Task: estimate the r2SCAN result for MgCaGe (space group F-43m) (remark: without LO-TO splitting).
Answer: highest-frequency Γ mode without LO–TO splitting 229 1/cm

Q: What does PET-OMAD-S (machine-learned potential) give for LuTaS$_2$ (space group P-6m2) (remark: without LO-TO splitting)?
A: The highest-frequency Γ mode without LO–TO splitting is 395 1/cm.

Q: What does PBEsol give for MgCd$_2$Se$_3$ (space group I-4m2) (remark: without LO-TO splitting)?
A: The highest-frequency Γ mode without LO–TO splitting is 289 1/cm.

Task: estimate the PET-OMAD-S (machine-learned potential) result for 2H-Ge (-2.25% uniaxial strain along [11-20]) (remark: without LO-TO splitting).
Answer: highest-frequency Γ mode without LO–TO splitting 289 1/cm
When unstrained Ge (4-layer polytype, P63/mmc) is measured, the highest zone-centre phonon is 299 cm⁻¹ (powder, Raman).

Task: estimate the r²SCAN+D3(BJ) result for KF (space group Fm-3m) (remark: without LO-TO splitting).
Answer: highest-frequency Γ mode without LO–TO splitting 206 1/cm
In the lab, it shows a highest zone-centre phonon of 185.8 cm⁻¹.

Q: What does SevenNet-l3i5 (machine-learned potential) give for Hf$_2$SrSnO$_6$ (space group Amm2) (remark: without LO-TO splitting)?
A: The highest-frequency Γ mode without LO–TO splitting is 715 1/cm.

Q: What does PET-OMAD-S+D3(BJ) (machine-learned potential) give for 2H-SnS$_2$ (space group P-3m1) (remark: without LO-TO splitting)?
A: The highest-frequency Γ mode without LO–TO splitting is 335 1/cm.
In experiments on SnS2 (P-3m1), the highest zone-centre phonon is 339 cm⁻¹ (single crystal, room-temperature far-infrared reflectivity).

Task: estimate the r2SCAN result for Zn$_2$NaGe$_2$ (space group I4/mmm) (+2% uniaxial strain along [001]) (remark: without LO-TO splitting).
Answer: highest-frequency Γ mode without LO–TO splitting 241 1/cm

Task: estimate the PET-OMat-S (machine-learned potential) result for SnSi$_2$Ge$_3$ (space group I-4m2) (+1.5% biaxial strain in the (001) plane, other dimensions held) (remark: without LO-TO splitting).
Answer: highest-frequency Γ mode without LO–TO splitting 358 1/cm

Q: What does PBE give for wurtzite InP (space group P63mc) (+4.5% uniaxial strain along [0001]) (remark: without LO-TO splitting)?
A: The highest-frequency Γ mode without LO–TO splitting is 292 1/cm.
In the lab, unstrained InP (zinc blende (B3), F-43m) shows a highest zone-centre phonon of 306.9 cm⁻¹ (confocal micro-Raman).

Task: estimate the r2SCAN result for ordered Hf$_{0.5}$Zr$_{0.5}$SnO$_4$ (space group Pmmm) (remark: without LO-TO splitting).
Answer: highest-frequency Γ mode without LO–TO splitting 794 1/cm

Q: What does r2SCAN give for Ga$_3$PAs$_2$ (space group I-4m2) (remark: without LO-TO splitting)?
A: The highest-frequency Γ mode without LO–TO splitting is 355 1/cm.

Task: estimate the revPBE result for α-GeTe (space group R3m) (remark: without LO-TO splitting).
Answer: highest-frequency Γ mode without LO–TO splitting 165 1/cm
In experiments on it, the highest zone-centre phonon is 127 cm⁻¹ (rhombohedral ferroelectric, Raman scattering).

Q: What does SevenNet-0 (machine-learned potential) give for Na$_6$PBi (space group P-6m2) (remark: without LO-TO splitting)?
A: The highest-frequency Γ mode without LO–TO splitting is 189 1/cm.

Task: estimate the PBEsol result for wurtzite CdS (space group P6$_3$mc) (remark: without LO-TO splitting).
Answer: highest-frequency Γ mode without LO–TO splitting 298 1/cm
Experimentally, CdS (F-43m) has a highest zone-centre phonon of 246 cm⁻¹ (film, 4.1 nm, 100 K, in situ resonant Raman).

Q: What does LDA give for Ga$_2$NbTi (space group Pmmm) (-0.75% biaxial strain in the (001) plane) (remark: without LO-TO splitting)?
A: The highest-frequency Γ mode without LO–TO splitting is 278 1/cm.

Task: estimate the r²SCAN+rVV10 result for h-BN (+1.5% biaxial strain in the (0001) plane) (remark: without LO-TO splitting).
Answer: highest-frequency Γ mode without LO–TO splitting 1286 1/cm
Measurements on unstrained BN (hexagonal, AA' stacking, P63/mmc) find a highest zone-centre phonon of 1366 cm⁻¹ (Raman spectroscopy).

Q: What does PBEsol give for ZnSiN$_2$ (space group P3m1) (+3.6% biaxial strain in the (0001) plane, other dimensions held) (remark: without LO-TO splitting)?
A: The highest-frequency Γ mode without LO–TO splitting is 946 1/cm.

Task: estimate the PBE result for B$_2$NP (space group R3m) (remark: without LO-TO splitting).
Answer: highest-frequency Γ mode without LO–TO splitting 970 1/cm

Q: What does PET-OMat-S (machine-learned potential) give for WP (space group P-6m2) (remark: without LO-TO splitting)?
A: The highest-frequency Γ mode without LO–TO splitting is 390 1/cm.

Q: What does PET-OMAD-S (machine-learned potential) give for GaAlAsBi (space group Pmm2) (remark: without LO-TO splitting)?
A: The highest-frequency Γ mode without LO–TO splitting is 315 1/cm.

Q: What does PET-OMAD-S (machine-learned potential) give for TiMoTa$_2$Si$_4$ (space group Pmm2) (remark: without LO-TO splitting)?
A: The highest-frequency Γ mode without LO–TO splitting is 427 1/cm.

Task: estimate the GFN1-xTB (tight binding) result for ordered Ge$_{0.125}$Si$_{0.875}$ (space group Pmm2) (remark: without LO-TO splitting).
Answer: highest-frequency Γ mode without LO–TO splitting 442 1/cm

Task: estimate the PET-OMat-S (machine-learned potential) result for Cu$_{10}$LaNa (space group P6/mmm) (remark: without LO-TO splitting).
Answer: highest-frequency Γ mode without LO–TO splitting 275 1/cm